{"formula": "perovskite LaYO₃", "case": "V_{O}, site 8d at 0.19 0.57 0.69", "xc": "DD-RSH-CAM", "remark": "further charges may be stable", "transition level above valence band (-1/-2) [eV]": 6.44, "transition level below conduction band (-1/-2) [eV]": 1.19}
{"formula": "Mg₆GeO₈", "sg": "Fm3̄m", "case": "Mgᵢ", "xc": "r2SCAN with HSE06 band edges", "remark": "further charges may be stable", "unpaired electrons (charge +2)": 0.00, "unpaired electrons (charge +1)": 1}
{"formula": "Ni2CuAl3", "sg": "P4/mmm", "case": "(001) surface, ending in half a plane of Cu over Al", "xc": "r2SCAN", "work function [eV]": 4.64}
{"formula": "SrPdGe2Si", "sg": "I4mm", "case": "(001) surface, ending in half a plane of Sr over Si", "xc": "r2SCAN", "work function [eV]": 2.80}
{"formula": "brannerite-type ZnV2O6", "sg": "C2/m", "case": "Ni on Zn's site, in the growth that favours it most", "xc": "r2SCAN with HSE06 band edges", "formation energy with Fermi level in mid gap [eV]": 0.12}
{"formula": "CrB-type ZrPd(010) surface", "case": "top layer Zr, then Pd", "xc": "r2SCAN", "outer atoms move out from slab middle (Zr) [Å]": -0.09}
{"formula": "MoₓW₁₋ₓO₃ (x = 0.375)", "sg": "P2₁/c", "case": "random-alloy phase", "xc": "r2SCAN", "formation energy [eV/atom]": -2.22}
{"formula": "CoAsS", "sg": "Pmn2₁", "case": "Cl_{S}, in the growth that favours it most", "xc": "r2SCAN with HSE06 band edges", "remark": "further charges may be stable", "formation energy with Fermi level at valence band top (charge +1) [eV]": 1.16, "formation energy with Fermi level at valence band top (charge 0) [eV]": 1.95}
{"formula": "GaTeF", "sg": "Pm", "case": "Si_{Ga}, site 1b at 0.14 0.5 0.52, in the growth that favours it most", "xc": "r2SCAN+rVV10 with HSE06 band edges", "remark": "further charges may be stable", "formation energy with Fermi level in mid gap [eV]": 2.10}
{"formula": "LaCo₃Ga₂ intermetallic", "sg": "P6/mmm", "case": "(101̄0) surface, top layer LaCoGa₂, then 2 Co", "xc": "r2SCAN", "work function [eV]": 3.49}
{"formula": "aktashite (Cu₆Hg₃As₄S₁₂)", "case": "Ge_{As}, site 3a at 0 0 0.31, in the growth that favours it most", "xc": "r2SCAN with HSE06 band edges", "formation energy with Fermi level in mid gap [eV]": 0.47}
{"formula": "gadolinium aluminum oxide GdAlO₃", "sg": "R3̄c", "xc": "r2SCAN", "volume [Å³/atom]": 10.3, "experiment": "GdAlO3 (Pnma): volume = 10.38 Å³/atom (295 K, diffraction)"}